Calculated properties

We ran PET-MAD-S 1.6 (machine-learned potential) on ordered Ca$_{0.8}$Sr$_{0.2}$O (I4/m, No. 87) and found that its shear modulus (Hill average) is 72.12 GPa, its Young's modulus (Hill average) is 174.1 GPa, its elastic constant C11 is 199.9 GPa, its elastic constant C12 is 51.43 GPa, its elastic constant C13 is 47.17 GPa and its elastic constant C33 is 199.7 GPa.
When Ge$_{3}$Sb$_{2}$Se$_{2}$Te$_{4}$ (R3m, No. 160) is calculated with rVV10, the lowest optical phonon at the zone centre (negative if imaginary) is 25.66 cm⁻¹.
We ran LDA on ZrGeO4 (I41/a) (at 15 GPa) and found that its volume is 10 Å³ per atom. When ZrGeO4 (I41/a) at ambient pressure is measured, the volume is 10.41 Å³/atom (diffraction).
When BaInBO3F2 (P63/m) is calculated with PET-MAD-S 1.6+D3(BJ) (machine-learned potential), the volume is 13 Å³ per atom.
When GaIn$_{4}$As$_{4}$Sb (R3m, No. 160) is calculated with SevenNet-l3i5 (machine-learned potential), the shear modulus (Hill average) is 19.48 GPa, the Young's modulus (Hill average) is 51.18 GPa, the elastic constant C11 is 72.58 GPa, the elastic constant C12 is 32.51 GPa, the elastic constant C13 is 29.75 GPa and the elastic constant C33 is 82.44 GPa.
We ran r2SCAN on NaMgTlF$_{4}$ (sodium magnesium thallium fluoride) (I4mm, No. 107) (remark: without LO-TO splitting) and found that its highest zone-center phonon frequency is 521 cm⁻¹.
When ScNb$_{2}$Zn intermetallic (P4/mmm, No. 123) is calculated with HSE06, the volume is 18 Å³ per atom.
We ran r2SCAN on TeSe$_{3}$O (P1, No. 1) and found that its hole mass (harmonic mean over directions) is 1.071 m_e.